First-principles data

formula; space group; system; measured; theory; remark; result
C2 Sr1 Ti2; I4/mmm, tetragonal; -; -; r2SCAN; -; density of states within about 0.2 eV of the Fermi energy 0.404 states/eV per atom
Al1 B3 P4; Cm, monoclinic; ε_biax = +1.6% in the (010) plane, all other strains zero; -; M06-SX; -; calculated electronic band gap 1.09 eV
As1 Cu1 Hg1; P6₃mc, hexagonal; -; -; r2SCAN; -; volume 21.6 A^3/atom
rocksalt magnesium sulfide; -; -; -; optB88-vdW; -; calculated direct gap E_g,dir 3.517 eV
Cu1 In2 Li1 Te4; I4̄2m, tetragonal; -; -; PET-OMat-S (machine-learned potential); -; lowest q = 0 optical phonon frequency ν_opt (minus sign if imaginary) 44.61 cm⁻¹
Mg1 N1 Sc2; P6₃/mmc, hexagonal; -; -; LAK; -; density of states within about 0.2 eV of the Fermi energy 0.890 states/eV per atom
HfSnO; P3m1; -; -; SCAN+rVV10; -; volume 20.1 A^3/atom
ordered Hf₀.₆Zr₀.₄S₁.₂Se₀.₈; P3m1, trigonal; -; -; HSE06+D3(BJ); -; lowest q = 0 optical phonon frequency ν_opt (minus sign if imaginary) 16.67 cm⁻¹
Zn2SnSiSb4; I-4; -; -; PBEsol; -; bulk modulus B 52 GPa
Au2 Ba1 Sn2; I4/mmm, tetragonal; under +1.5% shear between [110] and [001]; -; SCAN; -; density of states within about 0.2 eV of the Fermi energy 0.423 states/eV per atom
As6 Hf4 Pb1 Sn1; I4̄2m, tetragonal; -; -; rMS-RPBEl; -; volume 20.3 A^3/atom
Al1 Ni1 P1; P6̄m2, hexagonal; -; -; r2SCAN; -; enthalpy of formation -0.29 eV per atom
LuC3O6H3; R3m; -; -; vdW-DF-cx; -; volume 9.0 A^3/atom
Ge3Si7; I-4m2; -; -; HSE06; -; lowest q = 0 optical phonon frequency ν_opt (minus sign if imaginary) 82.75 cm⁻¹
barium hexafluoroplumbate (BaPbF₆); R3̄, rhombohedral; -; BaPbF6 (R-3m): volume 15.08 Å³/atom (diffraction); r2SCAN; -; volume 15.1 A^3/atom
Ca2 Cd3 Se4 Te1; Cm, monoclinic; -; -; PBEsol; -; calculated electronic band gap 0.62 eV
L10 CoPd; -; -; -; PBEsol; -; volume 12.7 A^3/atom
Ga2Sb2S3Te3; R-3m; -; -; rVV10; without LO-TO splitting; highest optical phonon frequency at Γ 238 cm⁻¹
Ni1 Si2 Y2 Zn1; Pmm2, orthorhombic; at 2.5 gigapascals; -; HSEsol; -; density of states within about 0.2 eV of the Fermi energy 0.411 states/eV per atom
Cu4 Hf1 Pd1; F4̄3m, cubic; -; -; SCAN; -; density of states within about 0.2 eV of the Fermi energy 0.456 states/eV per atom
Ca4PCl5; C2/m; -2% uniaxial strain along [100]; -; DD-PBE0; -; calculated electronic band gap 3.90 eV
delta-AuSn; P63/mmc; -; formation enthalpy -0.158 eV/atom (hexagonal, 298 K); vdW-DF2; -; enthalpy of formation -0.06 eV per atom
O6 Pb1 Ru1 Te1; P312, trigonal; -; -; LDA; doubtful: it includes the strain energy of another functional's geometry; enthalpy of formation -1.36 eV per atom
Au2 Nb1; I4/mmm, tetragonal; -; -; r2SCAN; -; "ρ_calc 15.43 g/cc; average nearest-neighbor distance ⟨d_NN⟩ 2.837 Å; lattice parameter along the a axis 3.446 Å; c 8.823 Å; avg. NN distance at the Nb site (10 neighbors) 2.869 Å"
ordered Mg₀.₅Zn₀.₅SiP₂; Cm, monoclinic; -; -; vdW-DF2; doubtful; m_h* (harmonic average over directions) 0.294 m0
Mg2Sc6O; Fm-3m; -; -; LAK; doubtful: it includes the strain energy of another functional's geometry; enthalpy of formation -0.70 eV per atom
Ag1 As1 Cu2 O4; I4̄2m, tetragonal; -; -; MACE-MPA-0 (machine-learned potential); "doubtful: it relaxed to a cell whose proportions differ from the given one's by over 8%; without LO-TO splitting"; highest optical phonon frequency at Γ 642 cm⁻¹
As1 B1 Ga1 N1; P6̄m2, hexagonal; ε_biax = -2% in the (0001) plane; -; rev-vdW-DF2; doubtful: the gap is so narrow that the bands may be crossed or inverted; calculated electronic band gap 0.11 eV
gallium vanadate (GaVO₄); C2/m, monoclinic; constrained to the AlVO₄ lattice; -; HSE06; -; calculated electronic band gap 3.68 eV
B1 Pt2; Pnnm, orthorhombic; -; -; PBEsol; -; enthalpy of formation -0.25 eV per atom
CaMg3Se4; Cm; -; -; r2SCAN; -; static dielectric constant κ 6.8
Al1 Ca1 Ir2 Ta1; I4̄m2, tetragonal; -; -; HSE12s; -; bulk modulus B 148 GPa